Formula	Symmetry	Theory	Shear modulus [GPa]	Young's modulus [GPa]	lab value
MgMn2(PO4)2	P21/c, No. 14	r²SCAN+U	42	109	-
Mo3Fe3C	Fd-3m, No. 227	r²SCAN	114	294	-
Ca2FePtO6	P21/c, No. 14	r²SCAN+U	75	196	-
SmFe2Ge2	I4/mmm, No. 139	r²SCAN	57	147	-
C-type GaP3O9	-	r²SCAN	55	130	-
La3SbN2	Pmmn, No. 59	r²SCAN	31	81	-
Sc3IrO6	R-3, No. 148	r²SCAN	64	174	-
Mg5Ag2	Ibam, No. 72	r²SCAN	15	42	-
Ba2InTaO6	Fm-3m, No. 225	r²SCAN+rVV10	92	233	-
Bi2MgTiO6	P21/c	r²SCAN	77	199	-
CaCu2O4	I41/a, No. 88	r²SCAN	60	156	-
LaVN3	C2/m	r²SCAN	58	151	-
CsCuMgS2	I-4m2, No. 119	r²SCAN	22	54	-
Nd3AlGe3	Imm2, No. 44	r²SCAN	54	132	-
face-centered cubic Pt	-	r²SCAN+rVV10	55	155	shear modulus = 61 GPa (fcc), Young's modulus = 165 GPa (fcc, 298 K, annealed)
Ba11(CN2)2N6	Pnn2	r²SCAN	11	29	-
NbO(AsO4)	Cc	r²SCAN	42	101	-
TiWRe	P4mm, No. 99	r²SCAN	113	297	-
VZnAl2	I4/mmm, No. 139	r²SCAN	89	215	-
Th2N2S	P-3m1, No. 164	r²SCAN+rVV10	67	173	-
Mn2FeTaO6	R3, No. 146	r²SCAN+U	76	200	-
Ag2MgGeSe4	I-4	r²SCAN+rVV10	12	34	-
Cs6SiS4	P63mc, No. 186	PBEsol	5	14	-
Na3CuFe2O6	C2/m, No. 12	r²SCAN+U	80	198	-
Tc3P	I-42m, No. 121	r²SCAN	99	265	-
spinel Y2MgSe4	-	r²SCAN	21	57	-
CsCl-type ScCu	-	r²SCAN+rVV10	46	119	-
AgCd2AlS4	Pmn21	r²SCAN+rVV10	18	48	-
YPb3	Pm-3m, No. 221	r²SCAN+rVV10	9	27	-
SiSe2	P21/c	r²SCAN+D4	8	20	-
Ac4GeSe3	I4/mmm, No. 139	r²SCAN	35	88	-
gupeiite (Fe3Si)	-	r²SCAN	49	136	shear modulus = 88 GPa (experimental value quoted from Rausch and Kayser), Young's modulus = 203.07 GPa